Relaxed structures from a DFT study of Pb on Cd's site in CdSe (P63mc)

They can include metastable forms and reference structures, such as a clean host or a free molecule. Learned potentials proposed many of the starting structures, and made any amorphous part.

A periodic cell (Cd23PbSe24, charge +2), relaxed in r2SCAN+rVV10 with forces of up to 0.13 eV/Å left:
48
Lattice="8.6326 0 -7.0431 -4.3163 7.476 -7.0431 4.3163 7.476 7.0431" pbc="T T T"
Cd 2.102 8.685 -10.556
Se 4.299 4.98 -7.922
Se 2.165 8.715 -7.931
Se 6.467 8.723 -7.927
Cd 4.254 2.531 -7
Cd 2.149 6.226 -7.028
Cd 6.375 6.266 -6.998
Cd 0.069 10.009 -7.016
Cd 4.307 9.964 -7.017
Cd 8.624 9.959 -7.024
Cd 6.487 13.61 -7.003
Se 4.321 2.512 -4.376
Se 8.646 2.501 -4.363
Se -2.168 6.216 -4.38
Se 2.163 6.248 -4.39
Se 6.461 6.238 -4.382
Se 0.016 9.976 -4.398
Se 4.319 9.97 -4.392
Se 8.62 9.966 -4.387
Se 6.48 13.698 -4.388
Cd 0.016 4.981 -3.61
Cd 4.306 5.006 -3.513
Cd 8.629 5.072 -3.501
Cd -2.07 8.681 -3.508
Cd 2.171 8.733 -3.518
Cd 6.464 8.731 -3.514
Cd 8.624 12.447 -3.514
Cd 0.025 12.46 -3.522
Cd 4.323 12.45 -3.52
Se 2.193 1.212 -0.894
Se -0.013 5.033 -0.883
Se 4.315 4.987 -0.878
Se 8.629 4.98 -0.879
Se 2.142 8.722 -0.875
Se 6.484 8.714 -0.872
Se 10.76 8.695 -0.882
Se -0.001 12.44 -0.887
Se 4.318 12.468 -0.878
Pb 0.003 2.494 -0.01
Cd 6.468 6.229 0.006
Cd 2.222 6.269 0.041
Cd 4.312 9.963 -0.026
Cd 2.145 13.613 0.038
Se 6.489 6.218 2.647
Se 4.322 9.967 2.631
Se 2.177 6.225 2.667
Cd 2.158 8.736 3.43
Cd 6.474 8.712 3.425

A periodic cell (Cd23PbSe24), relaxed in r2SCAN+rVV10:
48
Lattice="8.6326 0 -7.0431 -4.3163 7.476 -7.0431 4.3163 7.476 7.0431" pbc="T T T"
Cd 4.328 4.992 -10.557
Cd 2.134 8.712 -10.514
Se 4.327 4.979 -7.917
Se 2.139 8.696 -7.887
Se 6.464 8.734 -7.892
Pb 8.517 2.425 -7.078
Cd 8.615 9.983 -7.058
Cd 2.163 6.21 -7.045
Cd 6.462 6.256 -7.016
Cd 4.291 9.93 -7.037
Cd 0.024 9.978 -6.993
Cd 6.418 13.62 -7.013
Se 4.339 2.501 -4.432
Se -2.171 6.242 -4.435
Se 2.189 6.24 -4.407
Se 6.492 6.231 -4.381
Se 0.007 9.968 -4.365
Se 4.321 9.968 -4.397
Se 8.607 9.991 -4.42
Se 6.478 13.71 -4.381
Se 8.64 2.488 -4.19
Cd 0.004 5.025 -3.597
Cd 4.331 4.978 -3.528
Cd 8.651 5.016 -3.47
Cd -2.124 8.7 -3.478
Cd 2.176 8.727 -3.512
Cd 6.475 8.727 -3.515
Cd 4.323 12.455 -3.52
Se 2.313 1.17 -0.951
Se -0.007 5.151 -0.974
Se 10.48 8.532 -1.018
Se 4.307 4.963 -0.888
Se 2.14 8.741 -0.875
Se 6.382 8.698 -0.877
Se 4.339 12.425 -0.878
Se -0.017 12.474 -0.878
Se 8.573 4.935 -0.841
Cd 2.176 6.245 -0.037
Cd 6.449 6.22 0.009
Cd 4.273 9.965 0.041
Cd 8.524 9.964 -0.022
Cd 2.178 13.668 -0.033
Se 2.162 6.198 2.598
Se 6.474 6.217 2.645
Se 4.311 9.968 2.679
Cd 2.118 8.697 3.428
Cd 4.314 4.993 3.526
Cd 6.509 8.719 3.468

A periodic cell (Cd23PbSe24, charge +1, atomic moments summing to 0.7 μB), relaxed in r2SCAN+rVV10:
48
Lattice="8.6326 0 -7.0431 -4.3163 7.476 -7.0431 4.3163 7.476 7.0431" pbc="T T T"
Cd 4.316 4.98 -10.555
Cd 2.119 8.696 -10.536
Se 4.309 4.98 -7.918
Se 2.168 8.709 -7.909
Se 6.473 8.736 -7.91
Cd 2.154 6.222 -7.032
Cd 6.409 6.268 -7.012
Cd 0.058 9.988 -7.013
Cd 4.311 9.965 -7.032
Cd 8.63 9.964 -7.03
Cd 6.463 13.629 -7.013
Se 4.331 2.507 -4.398
Se -2.169 6.231 -4.398
Se 2.173 6.245 -4.396
Se 6.47 6.238 -4.385
Se 0.015 9.973 -4.387
Se 4.321 9.972 -4.398
Se 8.622 9.974 -4.394
Se 6.48 13.703 -4.386
Se 8.644 2.497 -4.259
Cd 0.011 5 -3.594
Cd 4.314 4.995 -3.514
Cd 8.634 5.051 -3.495
Cd -2.093 8.697 -3.494
Cd 2.175 8.732 -3.517
Cd 6.468 8.732 -3.518
Cd 0.016 12.461 -3.513
Cd 4.324 12.454 -3.519
Se 2.282 1.169 -0.929
Se 4.31 4.976 -0.877
Se 8.611 4.974 -0.866
Se -0.008 5.131 -0.927
Se 10.66 8.638 -0.928
Se 2.154 8.737 -0.877
Se 6.453 8.706 -0.876
Se -0.005 12.45 -0.877
Se 4.332 12.448 -0.878
Pb -0.007 2.491 -0.014
Cd 6.459 6.223 0.007
Cd 2.206 6.269 0.018
Cd 4.311 9.964 -0.002
Cd 8.563 9.987 0.016
Cd 2.162 13.63 0.016
Se 2.173 6.218 2.646
Se 6.482 6.216 2.645
Se 4.319 9.97 2.653
Cd 2.148 8.721 3.45
Cd 6.488 8.713 3.445

A periodic cell (Cd47PbSe48, charge +2), relaxed in r2SCAN+rVV10:
96
Lattice="0 0 14.0861 12.9489 7.476 0 0 14.9521 0" pbc="T T T"
Cd 4.401 2.547 0.043
Cd 6.48 6.232 0.023
Cd 2.245 6.273 0.047
Cd 0 9.956 0.024
Cd 4.319 9.968 0.007
Cd 8.552 10.018 0.048
Cd 2.147 13.606 0.045
Cd 6.465 13.708 0.022
Cd 10.695 13.747 0.046
Cd 8.634 17.444 0.007
Cd 10.798 21.078 0.047
Se 4.321 9.969 2.642
Se 8.636 17.447 2.642
Se 0.005 2.494 2.677
Se 4.332 2.51 2.662
Se 2.179 6.233 2.665
Se 6.483 6.235 2.655
Se 0.003 9.961 2.656
Se 8.626 9.985 2.666
Se 2.151 13.69 2.663
Se 6.47 13.712 2.655
Se 10.772 13.709 2.664
Se 10.802 21.166 2.664
Cd 2.167 8.741 3.544
Cd 6.46 8.718 3.543
Cd 10.711 8.675 3.549
Cd 4.33 12.447 3.542
Cd 2.252 16.149 3.55
Cd 6.496 16.196 3.544
Cd 10.787 16.218 3.544
Cd 8.622 19.926 3.544
Cd 4.341 4.999 3.56
Cd 0 5.087 3.553
Cd 0.002 12.433 3.561
Cd 8.609 12.475 3.562
Se 2.157 1.249 6.173
Se 0.002 4.981 6.176
Se 4.321 4.985 6.19
Se 8.634 4.985 6.178
Se 2.161 8.724 6.178
Se 6.476 8.722 6.177
Se 10.798 8.726 6.173
Se 0.001 12.458 6.191
Se 4.319 12.459 6.176
Se 8.633 12.462 6.192
Se 6.478 16.199 6.177
Se 10.792 16.198 6.178
Cd 0.004 2.493 7.034
Cd 2.169 6.239 7.038
Cd 6.482 6.233 7.047
Cd 0.002 9.962 7.047
Cd 4.32 9.968 7.047
Cd 8.626 9.97 7.038
Cd 2.164 13.696 7.037
Cd 6.471 13.71 7.047
Cd 10.786 13.715 7.044
Cd 4.33 17.447 7.04
Cd 8.635 17.446 7.047
Cd 10.79 21.175 7.041
Se 0.004 2.493 9.696
Se 2.173 6.24 9.692
Se 6.482 6.232 9.688
Se 0.001 9.962 9.688
Se 4.32 9.969 9.691
Se 8.623 9.972 9.692
Se 2.162 13.693 9.691
Se 6.472 13.71 9.688
Se 10.787 13.711 9.698
Se 4.328 17.448 9.694
Se 8.636 17.445 9.691
Se 10.79 21.176 9.694
Cd 0.008 5.001 10.461
Cd 4.332 4.991 10.54
Cd 10.778 8.72 10.461
Cd 8.622 12.468 10.538
Cd 2.174 16.186 10.459
Cd 6.488 16.195 10.548
Cd 12.947 19.923 10.534
Cd 2.162 8.736 10.55
Cd 6.465 8.716 10.553
Cd 4.328 12.453 10.552
Cd 10.79 16.209 10.553
Cd 8.626 19.929 10.551
Se 0.001 5.012 13.207
Se 4.324 4.989 13.191
Se 8.627 4.991 13.202
Se 2.151 8.719 13.201
Se 6.479 8.712 13.202
Se 10.765 8.703 13.207
Se 4.316 12.468 13.202
Se 8.619 12.46 13.19
Se 2.183 16.186 13.207
Se 6.469 16.191 13.2
Se 10.799 16.195 13.203
Se 12.947 19.921 13.187
Pb 12.947 9.967 14.084

A periodic cell (Cd47PbSe48), relaxed in r2SCAN+rVV10:
96
Lattice="0 0 14.0861 12.9489 7.476 0 0 14.9521 0" pbc="T T T"
Cd 6.462 6.224 -0.001
Cd 4.285 9.968 0.013
Cd 6.475 13.695 0.004
Cd 10.766 13.754 0.018
Cd 4.366 17.446 0.028
Cd 8.616 17.42 0.021
Cd 12.935 17.453 0.001
Cd 10.729 21.1 0.018
Se 2.156 6.233 2.637
Se 6.476 6.232 2.64
Se 8.636 9.963 2.637
Se 2.16 13.711 2.637
Se 6.473 13.705 2.646
Se 12.946 17.445 2.643
Se 10.787 6.234 2.657
Se 4.314 9.971 2.652
Se 10.796 13.706 2.659
Se 4.321 17.444 2.666
Se 8.633 17.442 2.66
Se 0.007 2.495 2.858
Cd 4.315 4.994 3.516
Cd 8.627 4.982 3.523
Cd 2.155 8.723 3.512
Cd 6.474 8.723 3.511
Cd 0.004 12.462 3.511
Cd 4.313 12.463 3.517
Cd 8.63 12.455 3.511
Cd 6.481 16.192 3.53
Cd 10.793 16.201 3.527
Cd 0.009 5.022 3.581
Cd 10.763 8.711 3.578
Cd 2.192 16.176 3.578
Se 0 4.999 6.221
Se 4.317 4.989 6.156
Se 8.619 4.976 6.162
Se 2.152 8.73 6.154
Se 6.463 8.717 6.152
Se 10.775 8.716 6.218
Se 0.005 12.458 6.151
Se 4.321 12.463 6.159
Se 8.628 12.466 6.151
Se 2.168 16.191 6.219
Se 6.481 16.192 6.169
Se 10.791 16.209 6.167
Cd 2.175 6.248 7.04
Cd 6.472 6.232 7.04
Cd 0 9.973 7.043
Cd 4.311 9.971 7.024
Cd 8.605 9.979 7.029
Cd 2.161 13.687 7.048
Cd 6.474 13.703 7.047
Cd 10.772 13.72 7.037
Cd 8.631 17.443 7.049
Cd 4.335 17.453 7.035
Cd 10.786 21.155 7.023
Cd 12.948 9.968 7.063
Se 4.339 2.512 9.675
Se 2.184 6.244 9.679
Se 6.48 6.235 9.683
Se 4.309 9.971 9.664
Se 8.595 9.994 9.665
Se 12.94 9.967 9.725
Se 2.15 13.683 9.685
Se 6.468 13.711 9.688
Se 10.759 13.72 9.676
Se 8.628 17.443 9.687
Se 12.943 17.442 9.685
Se 10.79 21.141 9.661
Cd 10.741 8.694 10.468
Cd 12.945 12.503 10.494
Cd 2.191 16.188 10.503
Cd 4.327 4.991 10.571
Cd 8.628 4.981 10.565
Cd 2.157 8.732 10.554
Cd 6.461 8.725 10.551
Cd 4.316 12.455 10.554
Cd 8.621 12.468 10.579
Cd 6.475 16.199 10.57
Cd 10.785 16.203 10.567
Cd 12.943 19.927 10.578
Se 10.496 8.551 13.082
Se 12.945 12.662 13.125
Se 2.334 16.104 13.133
Se 4.304 4.973 13.214
Se 6.394 8.698 13.192
Se 2.139 8.758 13.195
Se 4.343 12.433 13.196
Se 8.64 12.453 13.223
Se 6.488 16.173 13.209
Se 10.777 16.23 13.207
Se 8.577 19.883 13.204
Se 12.935 19.949 13.221
Pb 12.866 9.924 14.045
Cd 2.184 6.277 14.076
Cd 8.524 9.961 14.079
Cd 2.187 13.657 14.075

A periodic cell (Cd47PbSe48, charge +1, atomic moments summing to 0.7 μB), relaxed in r2SCAN+rVV10:
96
Lattice="0 0 14.0861 12.9489 7.476 0 0 14.9521 0" pbc="T T T"
Cd 6.474 6.228 0.009
Cd 2.217 6.28 0.021
Cd 4.316 9.968 0.009
Cd 8.555 9.991 0.022
Cd 2.17 13.625 0.021
Cd 6.472 13.705 0.01
Cd 10.724 13.756 0.028
Cd 8.632 17.443 0.011
Cd 12.947 17.44 0.011
Cd 4.389 17.468 0.026
Cd 10.777 21.1 0.029
Se 6.484 6.236 2.647
Se 0.004 9.967 2.648
Se 4.322 9.97 2.647
Se 2.158 13.707 2.649
Se 6.474 13.709 2.648
Se 8.638 17.448 2.649
Se 4.327 2.501 2.654
Se 2.167 6.233 2.65
Se 8.639 9.973 2.65
Se 10.786 13.707 2.655
Se 10.799 21.181 2.655
Se 0.009 2.497 2.776
Cd 4.33 4.996 3.535
Cd 8.629 4.982 3.535
Cd 2.163 8.735 3.532
Cd 6.472 8.722 3.531
Cd 0.006 12.452 3.536
Cd 4.324 12.457 3.531
Cd 8.623 12.464 3.536
Cd 6.491 16.194 3.536
Cd 10.793 16.211 3.536
Cd 0.003 5.056 3.561
Cd 10.744 8.694 3.561
Cd 2.224 16.168 3.561
Se 0.004 4.99 6.192
Se 4.321 4.987 6.171
Se 8.632 4.984 6.173
Se 2.16 8.73 6.169
Se 6.475 8.72 6.17
Se 10.793 8.724 6.193
Se 0.003 12.46 6.172
Se 4.324 12.461 6.169
Se 8.634 12.462 6.172
Se 2.165 16.198 6.192
Se 6.482 16.195 6.173
Se 10.794 16.205 6.173
Cd 0.005 2.495 7.047
Cd 2.173 6.242 7.037
Cd 6.479 6.233 7.046
Cd 0.003 9.97 7.046
Cd 4.32 9.97 7.041
Cd 8.623 9.974 7.038
Cd 2.165 13.694 7.037
Cd 6.477 13.707 7.047
Cd 10.783 13.717 7.04
Cd 8.636 17.447 7.047
Cd 4.334 17.451 7.038
Cd 10.792 21.171 7.038
Se 0.005 2.495 9.71
Se 4.333 2.503 9.685
Se 2.181 6.239 9.685
Se 6.485 6.234 9.689
Se 0.001 9.963 9.689
Se 4.32 9.97 9.683
Se 8.622 9.98 9.685
Se 2.158 13.69 9.685
Se 6.473 13.711 9.69
Se 10.779 13.713 9.686
Se 8.636 17.445 9.69
Se 10.795 21.169 9.685
Cd 0.007 5.015 10.483
Cd 10.771 8.713 10.482
Cd 2.185 16.185 10.482
Cd 4.331 4.99 10.557
Cd 2.163 8.732 10.552
Cd 6.469 8.721 10.552
Cd 0 12.45 10.553
Cd 4.324 12.456 10.552
Cd 8.626 12.468 10.555
Cd 6.484 16.198 10.556
Cd 10.791 16.204 10.556
Cd 8.632 19.932 10.556
Se 4.313 4.981 13.205
Se 8.615 4.975 13.201
Se 10.66 8.644 13.161
Se 2.156 8.741 13.199
Se 6.456 8.708 13.198
Se 4.332 12.451 13.199
Se 8.632 12.456 13.204
Se 12.945 12.608 13.164
Se 2.284 16.124 13.163
Se 6.489 16.185 13.202
Se 10.79 16.214 13.202
Se 12.947 19.935 13.203
Pb -0.001 2.49 14.062

A periodic cell (Cd23PbSe24), relaxed in r2SCAN+rVV10:
48
Lattice="8.6326 0 -7.0431 -4.3163 7.476 -7.0431 4.3163 7.476 7.0431" pbc="T T T"
Cd 6.488 8.645 -10.501
Cd 2.121 8.704 -10.528
Se 4.308 4.941 -7.938
Se 2.178 8.734 -7.894
Se 6.422 8.759 -7.874
Cd 2.179 6.24 -7.071
Cd 6.378 6.274 -7.003
Cd 0.014 9.915 -6.998
Cd 8.611 9.915 -7.034
Cd 4.287 10.05 -7.049
Cd 6.479 13.674 -6.996
Se -2.205 6.226 -4.48
Se 4.334 2.491 -4.446
Se 2.198 6.25 -4.432
Se 6.47 6.201 -4.373
Se -0.022 9.924 -4.365
Se 8.625 9.941 -4.396
Se 4.312 9.964 -4.406
Se 6.472 13.697 -4.365
Se 8.635 2.48 -4.2
Cd -0.004 5.048 -3.645
Cd 4.306 4.96 -3.51
Cd 8.651 5.005 -3.477
Cd 2.165 8.718 -3.506
Cd 6.456 8.704 -3.538
Cd -0.03 12.42 -3.523
Cd 4.306 12.442 -3.522
Cd 8.643 12.43 -3.533
Se 2.337 1.103 -0.993
Se -0.046 5.353 -1.036
Se 4.235 4.924 -0.874
Se 10.696 8.641 -0.932
Se 6.421 8.659 -0.89
Se 2.196 8.806 -0.87
Se -0.041 12.416 -0.887
Se 4.359 12.438 -0.882
Se 8.594 5.046 -0.844
Pb 0.066 2.617 -0.061
Cd 2.144 13.619 -0.079
Cd 6.371 6.169 -0.01
Cd 2.164 6.322 -0.024
Cd 8.564 9.919 -0.037
Cd 4.366 9.983 0.043
Se 2.159 6.212 2.61
Se 6.443 6.173 2.632
Se 4.338 9.98 2.686
Cd 6.517 8.677 3.438
Cd 2.167 8.697 3.469

A periodic cell (Cd23PbSe24, charge +2), relaxed in HSE06:
48
Lattice="8.6326 0 -7.0431 -4.3163 7.476 -7.0431 4.3163 7.476 7.0431" pbc="T T T"
Cd 2.099 8.676 -10.556
Se 4.295 4.98 -7.919
Se 2.157 8.712 -7.934
Se 6.462 8.718 -7.933
Cd 4.239 2.538 -6.995
Cd 2.144 6.225 -7.027
Cd 6.371 6.267 -7.002
Cd 0.072 10.011 -7.014
Cd 4.305 9.96 -7.023
Cd 8.618 9.953 -7.025
Cd 6.478 13.599 -7.007
Se 4.325 2.516 -4.371
Se 8.646 2.503 -4.398
Se -2.166 6.222 -4.373
Se 6.464 6.243 -4.388
Se 2.166 6.252 -4.386
Se 0.021 9.983 -4.398
Se 4.324 9.974 -4.395
Se 8.625 9.968 -4.385
Se 6.486 13.698 -4.394
Cd 0.022 4.983 -3.62
Cd 4.31 5.011 -3.511
Cd 8.629 5.083 -3.509
Cd -2.059 8.687 -3.511
Cd 2.178 8.738 -3.515
Cd 6.468 8.735 -3.511
Cd 8.628 12.445 -3.511
Cd 0.033 12.463 -3.518
Cd 4.329 12.451 -3.516
Se 2.159 1.225 -0.88
Se -0.013 4.992 -0.872
Se 4.313 4.985 -0.876
Se 8.623 4.975 -0.888
Se 2.134 8.712 -0.872
Se 6.483 8.709 -0.869
Se 10.782 8.713 -0.871
Se -0.007 12.437 -0.882
Se 4.309 12.469 -0.873
Pb 0 2.488 -0.01
Cd 6.47 6.224 0.01
Cd 2.23 6.266 0.047
Cd 4.307 9.959 -0.036
Cd 2.138 13.599 0.046
Se 4.325 9.972 2.63
Se 2.182 6.229 2.672
Se 6.496 6.223 2.652
Cd 2.164 8.742 3.423
Cd 6.476 8.716 3.416

A periodic cell (Cd23PbSe24, charge +1, net moment 1 μB), relaxed in HSE06:
48
Lattice="8.6326 0 -7.0431 -4.3163 7.476 -7.0431 4.3163 7.476 7.0431" pbc="T T T"
Cd 4.319 4.982 -10.555
Cd 2.12 8.696 -10.538
Se 4.312 4.978 -7.917
Se 2.164 8.706 -7.911
Se 6.47 8.732 -7.911
Cd 2.155 6.22 -7.034
Cd 6.409 6.266 -7.012
Cd 0.056 9.986 -7.014
Cd 4.309 9.963 -7.035
Cd 8.627 9.964 -7.032
Cd 6.46 13.628 -7.012
Se 4.335 2.509 -4.4
Se -2.168 6.235 -4.4
Se 2.176 6.245 -4.396
Se 6.474 6.237 -4.386
Se 0.013 9.976 -4.388
Se 4.324 9.975 -4.398
Se 8.624 9.977 -4.394
Se 6.484 13.708 -4.388
Se 8.642 2.498 -4.287
Cd 0.012 5.004 -3.595
Cd 4.319 4.995 -3.514
Cd 8.636 5.05 -3.495
Cd -2.094 8.699 -3.495
Cd 2.177 8.733 -3.517
Cd 6.471 8.732 -3.516
Cd 0.018 12.463 -3.513
Cd 4.327 12.456 -3.518
Se 2.259 1.181 -0.92
Se 4.305 4.972 -0.875
Se 8.609 4.974 -0.867
Se -0.012 5.103 -0.919
Se 2.151 8.736 -0.873
Se 6.451 8.704 -0.873
Se 10.679 8.65 -0.917
Se 4.327 12.447 -0.874
Se -0.009 12.453 -0.874
Pb -0.006 2.485 -0.017
Cd 6.457 6.22 0.007
Cd 2.203 6.266 0.014
Cd 4.31 9.962 0.002
Cd 8.561 9.985 0.013
Cd 2.16 13.63 0.013
Se 2.173 6.219 2.644
Se 6.485 6.219 2.646
Se 4.323 9.973 2.662
Cd 6.495 8.715 3.446
Cd 2.15 8.722 3.45

A periodic cell (Cd23PbSe24), relaxed in HSE06:
48
Lattice="8.6326 0 -7.0431 -4.3163 7.476 -7.0431 4.3163 7.476 7.0431" pbc="T T T"
Cd 4.328 4.992 -10.557
Cd 2.134 8.712 -10.514
Se 4.327 4.979 -7.917
Se 2.139 8.696 -7.887
Se 6.464 8.734 -7.892
Pb 8.517 2.425 -7.078
Cd 8.615 9.983 -7.058
Cd 2.163 6.21 -7.045
Cd 6.462 6.256 -7.016
Cd 4.291 9.93 -7.037
Cd 0.024 9.978 -6.993
Cd 6.418 13.62 -7.013
Se 4.339 2.501 -4.432
Se -2.171 6.242 -4.435
Se 2.189 6.24 -4.407
Se 6.492 6.231 -4.381
Se 0.007 9.968 -4.365
Se 4.321 9.968 -4.397
Se 8.607 9.991 -4.42
Se 6.478 13.71 -4.381
Se 8.64 2.488 -4.19
Cd 0.004 5.025 -3.597
Cd 4.331 4.978 -3.528
Cd 8.651 5.016 -3.47
Cd -2.124 8.7 -3.478
Cd 2.176 8.727 -3.512
Cd 6.475 8.727 -3.515
Cd 4.323 12.455 -3.52
Se 2.313 1.17 -0.951
Se -0.007 5.151 -0.974
Se 10.48 8.532 -1.018
Se 4.307 4.963 -0.888
Se 2.14 8.741 -0.875
Se 6.382 8.698 -0.877
Se 4.339 12.425 -0.878
Se -0.017 12.474 -0.878
Se 8.573 4.935 -0.841
Cd 2.176 6.245 -0.037
Cd 6.449 6.22 0.009
Cd 4.273 9.965 0.041
Cd 8.524 9.964 -0.022
Cd 2.178 13.668 -0.033
Se 2.162 6.198 2.598
Se 6.474 6.217 2.645
Se 4.311 9.968 2.679
Cd 2.118 8.697 3.428
Cd 4.314 4.993 3.526
Cd 6.509 8.719 3.468

A periodic cell (Cd23PbSe24, charge +2), relaxed in DD-RSH-CAM:
48
Lattice="8.6326 0 -7.0431 -4.3163 7.476 -7.0431 4.3163 7.476 7.0431" pbc="T T T"
Cd 2.1 8.676 -10.557
Se 4.296 4.98 -7.919
Se 2.157 8.713 -7.935
Se 6.462 8.718 -7.934
Cd 4.241 2.538 -6.995
Cd 2.146 6.226 -7.027
Cd 6.372 6.267 -7.003
Cd 0.071 10.011 -7.016
Cd 4.306 9.961 -7.022
Cd 8.618 9.953 -7.025
Cd 6.478 13.601 -7.008
Se 4.325 2.516 -4.37
Se 8.646 2.502 -4.408
Se -2.167 6.223 -4.372
Se 6.465 6.242 -4.389
Se 2.165 6.252 -4.386
Se 0.02 9.982 -4.399
Se 4.324 9.974 -4.394
Se 8.624 9.967 -4.384
Se 6.486 13.699 -4.394
Cd 0.021 4.983 -3.619
Cd 4.309 5.012 -3.511
Cd 8.628 5.081 -3.51
Cd -2.061 8.688 -3.512
Cd 2.177 8.738 -3.514
Cd 6.467 8.734 -3.511
Cd 8.627 12.445 -3.512
Cd 0.033 12.462 -3.518
Cd 4.33 12.451 -3.516
Se 2.152 1.23 -0.877
Se -0.013 4.983 -0.87
Se 4.312 4.985 -0.876
Se 8.624 4.974 -0.889
Se 2.133 8.712 -0.87
Se 6.485 8.709 -0.867
Se 10.79 8.718 -0.869
Se -0.007 12.438 -0.882
Se 4.309 12.47 -0.872
Pb 0 2.488 -0.011
Cd 6.47 6.223 0.01
Cd 2.23 6.265 0.047
Cd 4.308 9.96 -0.037
Cd 2.138 13.601 0.046
Se 4.325 9.972 2.63
Se 2.181 6.228 2.673
Se 6.497 6.223 2.653
Cd 2.164 8.741 3.424
Cd 6.476 8.715 3.417

A periodic cell (Cd23PbSe24, charge +1, net moment 1 μB), relaxed in DD-RSH-CAM with forces of up to 0.12 eV/Å left:
48
Lattice="8.6326 0 -7.0431 -4.3163 7.476 -7.0431 4.3163 7.476 7.0431" pbc="T T T"
Cd 4.319 4.982 -10.555
Cd 2.122 8.697 -10.539
Se 4.313 4.977 -7.917
Se 2.164 8.706 -7.911
Se 6.47 8.732 -7.911
Cd 2.156 6.22 -7.034
Cd 6.411 6.265 -7.012
Cd 0.054 9.985 -7.014
Cd 4.309 9.963 -7.036
Cd 8.627 9.965 -7.032
Cd 6.46 13.631 -7.013
Se 4.335 2.509 -4.4
Se -2.169 6.236 -4.4
Se 2.176 6.245 -4.395
Se 6.475 6.236 -4.386
Se 0.012 9.976 -4.388
Se 4.324 9.975 -4.398
Se 8.625 9.977 -4.393
Se 6.484 13.709 -4.388
Se 8.642 2.498 -4.301
Cd 0.011 5.004 -3.593
Cd 4.319 4.994 -3.514
Cd 8.636 5.047 -3.496
Cd -2.096 8.7 -3.497
Cd 2.177 8.733 -3.517
Cd 6.471 8.731 -3.516
Cd 0.017 12.463 -3.513
Cd 4.327 12.457 -3.518
Se 2.248 1.188 -0.916
Se 4.304 4.972 -0.875
Se 8.61 4.974 -0.867
Se -0.013 5.089 -0.914
Se 2.15 8.735 -0.872
Se 6.452 8.704 -0.872
Se 10.691 8.656 -0.913
Se 4.326 12.448 -0.873
Se -0.009 12.455 -0.874
Pb -0.006 2.485 -0.018
Cd 6.457 6.22 0.007
Cd 2.202 6.265 0.014
Cd 4.31 9.962 0.004
Cd 8.564 9.984 0.013
Cd 2.159 13.633 0.013
Se 2.173 6.219 2.644
Se 6.484 6.22 2.647
Se 4.323 9.973 2.665
Cd 6.495 8.715 3.448
Cd 2.15 8.721 3.452

A periodic cell (Cd23PbSe24), relaxed in DD-RSH-CAM:
48
Lattice="8.6326 0 -7.0431 -4.3163 7.476 -7.0431 4.3163 7.476 7.0431" pbc="T T T"
Cd 4.328 4.992 -10.557
Cd 2.134 8.712 -10.514
Se 4.327 4.979 -7.917
Se 2.139 8.696 -7.887
Se 6.464 8.734 -7.892
Pb 8.517 2.425 -7.078
Cd 8.615 9.983 -7.058
Cd 2.163 6.21 -7.045
Cd 6.462 6.256 -7.016
Cd 4.291 9.93 -7.037
Cd 0.024 9.978 -6.993
Cd 6.418 13.62 -7.013
Se 4.339 2.501 -4.432
Se -2.171 6.242 -4.435
Se 2.189 6.24 -4.407
Se 6.492 6.231 -4.381
Se 0.007 9.968 -4.365
Se 4.321 9.968 -4.397
Se 8.607 9.991 -4.42
Se 6.478 13.71 -4.381
Se 8.64 2.488 -4.19
Cd 0.004 5.025 -3.597
Cd 4.331 4.978 -3.528
Cd 8.651 5.016 -3.47
Cd -2.124 8.7 -3.478
Cd 2.176 8.727 -3.512
Cd 6.475 8.727 -3.515
Cd 4.323 12.455 -3.52
Se 2.313 1.17 -0.951
Se -0.007 5.151 -0.974
Se 10.48 8.532 -1.018
Se 4.307 4.963 -0.888
Se 2.14 8.741 -0.875
Se 6.382 8.698 -0.877
Se 4.339 12.425 -0.878
Se -0.017 12.474 -0.878
Se 8.573 4.935 -0.841
Cd 2.176 6.245 -0.037
Cd 6.449 6.22 0.009
Cd 4.273 9.965 0.041
Cd 8.524 9.964 -0.022
Cd 2.178 13.668 -0.033
Se 2.162 6.198 2.598
Se 6.474 6.217 2.645
Se 4.311 9.968 2.679
Cd 2.118 8.697 3.428
Cd 4.314 4.993 3.526
Cd 6.509 8.719 3.468
